[RPBE] rhombohedral InAlAsBi (11-20) surface (No. 160), film thickness 6.7 Å: electron affinity = 4.2 eV
[PET-OMat-S (machine-learned potential)] cubic Cd3Ag5Zn8 (No. 221) (remark: doubtful: the cell and its end members may not have kept one structure): energy of mixing from AgZn and CdZn in the Pm-3m structure = -5.866 meV/atom
[AM05] L12 Au3Ag (Pm-3m), (111) surface, 4.7 Å film (remark: doubtful: it includes the strain energy of another functional's geometry): surface energy = 1.2 J/m2
[r2SCAN meta-GGA] hexagonal FeCo2 (11-20) surface (No. 187), film thickness 6.1 Å: density of states within about 0.2 eV of the Fermi level = 0.744 states/eV per atom, spin polarisation near the Fermi level = -65.77 %, largest spin moment on one atom = 3.067 μB
[DFT (PBEsol)] trigonal Cd2HgS2Te (11-20) surface (No. 156), film thickness 8.6 Å: ionization energy = 5.5 eV
[DFT-LDA] TiPb2S6 (P-3m1), In substituting for Pb, 1 in 8 (remark: doubtful): net spin moment of the cell = 0.000 μB, largest spin moment on one atom = 0.000 μB
[revPBE] TiNbGe2Si2 (C2), (100) surface, 6.4 Å film (remark: doubtful: it includes the strain energy of another functional's geometry): surface energy = 1.6 J/m2
[MACE-MPA-0 (machine-learned potential)] anatase TiO2 (I41/amd): volume = 12 Å³/atom; vs lab value: volume 11.17 Å³/atom (diffraction)